When BaSe(100) covered by In2Si2O7(010) is calculated with r²SCAN+rVV10, the work of separation W_sep is 1.25 J/m^2, the minimum distance across the interface d_min is 2.52 Å and the interfacial dipole is 0.608 eV. We ran r2SCAN meta-GGA on the (100) tetragonal CuBiOTe surface in P4/nmm and found that its E_surf is 0.4 J/m^2. When monoclinic VPa2S6 in P2_1/c is calculated with r²SCAN+rVV10, the mass per unit volume is 6.49 g/cm³, the formation energy ΔEcp relative to the most competing phases is -29 meV atom⁻¹ and the cohesive energy per atom is 5.85 eV per atom. When Si2N2O(110) covered by ScNbO4(110), lattice match 2 is calculated with r²SCAN+rVV10, the work of separation W_sep is 2.01 J/m^2, the minimum distance across the interface d_min is 1.65 Å and the interfacial dipole is -1.14 eV. We ran HSE06 with r²SCAN's spin-orbit shift on a vertical YOI/HfSe3 heterostructure of monolayers and found that its calculated energy gap of HfSe3 is 1.05 eV and its calculated energy gap of YOI is 4.44 eV. We ran r²SCAN+rVV10 with HSE06 band edges on the Tb2O2Te(101)/La2Pd2O5(100) interface (remark: 4f levels left out) and found that its valence band offset of Tb2O2Te with respect to La2Pd2O5 is 1.71 eV and its conduction band offset of Tb2O2Te with respect to La2Pd2O5 is 0.613 eV. When MgAl2O4(110) covered by InSb(110) is calculated with r²SCAN+rVV10, the work of separation W_sep is 0.543 J/m^2, the minimum distance across the interface d_min is 2.17 Å and the interfacial dipole is 0.0874 eV. We ran r²SCAN+rVV10 with HSE06 band edges on Pm-3n Cr3Si(100) on I4/mmm Ca2ZnN2(001) (remark: this method failed a lab check: a barrier's change between two metals on one substrate) and found that its n-type Schottky barrier is 0.758 eV and its p-type Schottky barrier is 0.841 eV. When RbPrSe2(10-14) covered by Hf3Si2(110) is calculated with r²SCAN+rVV10 with HSE06 band edges (remark: this method failed a lab check: a barrier's change between two metals on one substrate; 4f levels left out), the n-type Schottky barrier is 0.479 eV and the p-type Schottky barrier is 2.04 eV. We ran r²SCAN+rVV10 on Ag2GeO3(001) covered by RbCl(100) and found that its work of separation W_sep is 0.631 J/m^2, its minimum distance across the interface d_min is 2.48 Å and its interfacial dipole is -2.35 eV. We ran r²SCAN+rVV10 on FePt(100) covered by Ho(10-10) and found that its work of separation W_sep is 5.02 J/m^2, its minimum distance across the interface d_min is 2.80 Å and its work function of Ho minus that of FePt is -1.23 eV. We ran r2SCAN meta-GGA on rhombohedral Co3Fe3Si2 in R3m and found that its site magnetic moment (max.) is 2.96 Bohr magnetons, its magnetisation μ0M is 1.477 T, its absolute value of the spin polarization at EF is 100 % and its FM stabilisation energy against the most favourable competing order is 87 meV per magnetic atom. Measurements on Fe1.5Co1.5Si (alloy, Fm-3m) find a saturation moment per atom of 1.405 μB (1.8 K, SQUID magnetometry). We ran r²SCAN+rVV10 with HSE06 band edges on the PbS(110)/Si2CN4(100) interface and found that its valence band offset of PbS with respect to Si2CN4 is 2.11 eV and its conduction band offset of PbS with respect to Si2CN4 is -3.21 eV. When P42/nmc HfO2(101) on Imma Zn2SnO4(101) [spinel (111)], fit 2 is calculated with r²SCAN+rVV10, the work of separation W_sep is 1.01 J/m^2, the minimum distance across the interface d_min is 2.04 Å and the interfacial dipole is -0.532 eV. We ran r²SCAN+rVV10 with HSE06 band edges on a Pb(111) coating on TiO2-terminated SrTiO3(001) (cubic perovskite structure) and found that its n-type Schottky barrier is 0.310 eV. When a RuAl(110) coating on LiAlO2(100) (γ-LiAlO2 structure) is calculated with r²SCAN+rVV10 with HSE06 band edges, the n-type Schottky barrier is 2.71 eV. When a vertical HfSeS/ZrS2 heterostructure of monolayers is calculated with r²SCAN+rVV10 with HSE06 band edges (remark: this method failed a lab check: barrier for holes), the valence band offset of ZrS2 with respect to HfSeS is -0.847 eV. We ran r²SCAN+rVV10 with HSE06 band edges on Pm-3m RuAl(111) on Pnma SrTa2O6(101) (remark: this method failed a lab check: a barrier's change between two metals on one substrate) and found that its n-type Schottky barrier is 1.17 eV and its p-type Schottky barrier is 3.63 eV. We ran a dielectric-dependent hybrid with spin–orbit coupling on the interface of AgNbO3 with CaHfO3, strained to CaHfO3 (001) (remark: this method failed a lab check: barrier for electrons) and found that its conduction band offset of CaHfO3 with respect to AgNbO3 is 3.23 eV. We ran a dielectric-dependent hybrid with spin–orbit coupling on the interface of β-Ga2O3 with β-In0.5Al0.5GaO3, strained to β-Al0.25Ga1.75O3 (010) (remark: this method failed a lab check: barrier for holes) and found that its valence band offset of β-Ga2O3 with respect to β-In0.5Al0.5GaO3 is -0.270 eV. We ran r²SCAN+rVV10 with HSE06 band edges on the GaP(110)/trigonal SiO2(10-10) interface and found that its valence band offset of GaP with respect to SiO2 is 3.59 eV and its conduction band offset of GaP with respect to SiO2 is -2.06 eV. When CaMg2As2(0001) covered by TiC(100), lattice match 2 is calculated with r²SCAN+rVV10 with HSE06 band edges (remark: this method failed a lab check: a barrier's change between two metals on one substrate), the n-type Schottky barrier is 1.05 eV and the p-type Schottky barrier is 0.792 eV. When BaZrO3(100) covered by Ta(100) is calculated with r²SCAN+rVV10 (remark: this method failed a lab check: work of separation), the work of separation W_sep is 2.12 J/m^2. When TaN(110)/α-In2Se3 monolayer (octahedral In down) is calculated with r²SCAN+rVV10 with HSE06 band edges (remark: the sheet didn't stay whole; this method failed a lab check: a barrier's change between two contacts, against spectra), the n-type Schottky barrier is -0.0389 eV and the p-type Schottky barrier is 1.58 eV.